PdIr2Y3 (Cmmm) by r2SCAN meta-GGA → mean atomic volume 20.4 Å^3/atom
Ti3Pd12Al (P4/mmm) by r2SCAN meta-GGA → mean atomic volume 14.7 Å^3/atom
K4Pa3Si4O17 (C2/m) by r2SCAN meta-GGA → mean atomic volume 17.4 Å^3/atom
BiBa8Sb3I4 (R-3m) by r2SCAN+rVV10 → mean atomic volume 45.4 Å^3/atom
Zn7Rh4La3 (C2/m) by r2SCAN meta-GGA → mean atomic volume 18.6 Å^3/atom
Tl2PbCu(NO2)6 (Fmmm) by r2SCAN meta-GGA → mean atomic volume 13.9 Å^3/atom [experimental value: Tl2PbCu(NO2)6 (Fm-3): volume 14.06 Å³/atom (diffraction)]
Cd2Ba2O2TeSe (P3m1) by r2SCAN+rVV10 → mean atomic volume 26.4 Å^3/atom
Cs3Sr(AsO4)2 (C2/m) by r2SCAN meta-GGA → mean atomic volume 19.7 Å^3/atom
AlSbO3 (P2_12_12_1) by r2SCAN+rVV10 → mean atomic volume 15.1 Å^3/atom
KTl3Cr2O8 (P-3m1) by r2SCAN meta-GGA → mean atomic volume 17.8 Å^3/atom
Co2TeSeBr2 (Pmm2) by r2SCAN+rVV10 → mean atomic volume 22.1 Å^3/atom
Rh5FeMg2Si2 (P4/mbm) by r2SCAN meta-GGA → mean atomic volume 14.5 Å^3/atom
In6Rh4Ca (I-42m) by r2SCAN meta-GGA → mean atomic volume 21.5 Å^3/atom
PuK2RbF6 (P2_1/c) by r2SCAN+U → mean atomic volume 20.5 Å^3/atom
Al2Ta3Si4 (C2) by r2SCAN meta-GGA → mean atomic volume 15.0 Å^3/atom
AlInTl2Te4 (C2) by r2SCAN+rVV10 → mean atomic volume 35.4 Å^3/atom
ZrPd7Al2 (I4/mmm) by r2SCAN meta-GGA → mean atomic volume 16.0 Å^3/atom
RaLaAlO4 (P212121) by r2SCAN meta-GGA → mean atomic volume 15.4 Å^3/atom
NaFe2Mo2O8(OH)·H2O (Cm) by r2SCAN+U → mean atomic volume 11.6 Å^3/atom
CaCrC2O6 (P-1) by r2SCAN+U → mean atomic volume 11.2 Å^3/atom
InAu5Ca (I-4m2) by r2SCAN meta-GGA → mean atomic volume 20.1 Å^3/atom
HgNpP2O8 (C2/m) by r2SCAN meta-GGA → mean atomic volume 15.6 Å^3/atom
Ga6YCa (Pmm2) by r2SCAN meta-GGA → mean atomic volume 19.8 Å^3/atom
Cs2ThI6 (Fm-3m) by r2SCAN+rVV10 → mean atomic volume 47.3 Å^3/atom